DFT results

[rigid-ion Morse (force field)] lithium metastannate (Cmmm, no. 65) (remark: without LO-TO splitting): top zone-centre optical mode = 743 cm-1
[r2SCAN+D3(BJ)] S1 Te2 Ti1 (P21/m, no. 11): ΔHf = -0.79 eV/atom
[DFT (r2SCAN)] C1 N2 Nb1 Ta2 (Pm, no. 6): softest optical mode frequency at q = 0 (negative if unstable) = 132.8 cm-1
[rVV10] Br2 Cl1 Sc1 (C2/m, no. 12): ΔHf = -2.13 eV/atom
[r2SCAN+D3(BJ)] Cl4 Hg1 Ti2 (C2/m, no. 12) (remark: doubtful): mh* (harmonic average over directions) = 1.458 m0
[r2SCAN+D3(BJ)] La2 Mg1 (Cmcm, no. 63), +1% biaxial strain in the (001) plane, other dimensions held: calculated band gap = 0.00 eV
[SOGGA] Ti1 Zr3 (Pmm2, no. 25): ΔHf = 0.04 eV/atom
[hybrid DFT (HSE06)] TaZrMo2P4 (Pmm2), on the lattice of TaNbMo2P4: calculated band gap = 0.00 eV
[rVV10] ZrPtS3Te (P3m1), -0.5% biaxial strain in the (0001) plane (remark: doubtful: the gap is so narrow that the bands may be crossed or inverted): calculated band gap = 0.06 eV
[MS-B86bl] beta-elemental tin (I41/amd, no. 141), +0.5% uniaxial strain along [100]: volume = 27.4 Å3/atom; vs experimental value: unstrained Sn (I41/amd): volume = 27.06 Å³/atom (298 K, diffraction)
[B3LYP] Cu1 S1 Se2 Sn1 Y1 (Cc, no. 9), +1.2% biaxial strain in the (100) plane: calculated band gap = 2.45 eV
[DFT (LDA)] As4 Ge1 K4 Si1 (I222, no. 23): ΔHf = -0.45 eV/atom
[DFT (r2SCAN)] Cd1 Hg1 S3 Se1 Zn2 (Pm, no. 6), -1.2% biaxial strain in the (001) plane: volume = 22.9 Å3/atom
[r2SCAN+D3(BJ)] Ga4BiSb3 (I4mm) (remark: doubtful: it relaxed to a cell whose proportions differ from the given one's by over 8%; without LO-TO splitting): top zone-centre optical mode = 213 cm-1
[HISS] Al1 Mg1 Sr2 (P4mm, no. 99): softest optical mode frequency at q = 0 (negative if unstable) = 55.36 cm-1
[WC] chalcopyrite CuGaS2 (I-42d): calculated band gap = 0.73 eV; vs experimental value: band gap = 2.4 eV
[SevenNet-0 (machine-learned potential)] W6GeSi (Pm-3) (remark: without LO-TO splitting): top zone-centre optical mode = 210 cm-1
[sX-LDA] Sc1 Ta3 Zr2 (P-62m, no. 189), on the lattice of ScHf3Zr2: calculated band gap = 0.00 eV
[DFT (r2SCAN)] Li1 Si2 Y2 (P4/mbm, no. 127): phonon contribution to the basal-plane electrical resistivity at room temperature = 47.69 uOhm cm, phonon-limited electrical resistivity ρc at room temperature = 81.70 uOhm cm, electron-phonon interaction constant lambda = 0.503, average distance an electron travels between collisions at room temperature = 3.774 nm
[hybrid DFT (HSE06)] Al7 P6 Sb1 (R3m, no. 160): ΔHf = -0.63 eV/atom
[hybrid DFT (HSE06)] Cd3ZnTe4 (I-42m) (remark: without LO-TO splitting): top zone-centre optical mode = 167 cm-1
[DFT (r2SCAN)] In3Al2P4Sb (R3m), +4.5% biaxial strain in the (0001) plane, other dimensions held (remark: without LO-TO splitting): top zone-centre optical mode = 414 cm-1
[hybrid DFT (HSE06)] Ge7 Sn3 (Imm2, no. 44): ΔHf = 0.05 eV/atom
[DFT (PBEsol)] Li1 Rh2 Zr1 (P4/mmm, no. 123), +3.6% shear strain between [110] and [001]: N(E) within ~0.2 eV of EF = 0.453 states/eV per atom, mean carrier speed at the Fermi energy = 5.041 10⁵ m/s, energy relative to the unstrained structure = 4.287 meV atom⁻¹, stress in shear = 2.604 GPa